Crystal, Symmetry, Method, Volume [A^3/atom], measured
Cs2GeF6, Fm-3m, PBEsol, 20.0, volume = 20.18 Å³/atom (diffraction)
MgZnO2, P3m1, PBE, 12.3, -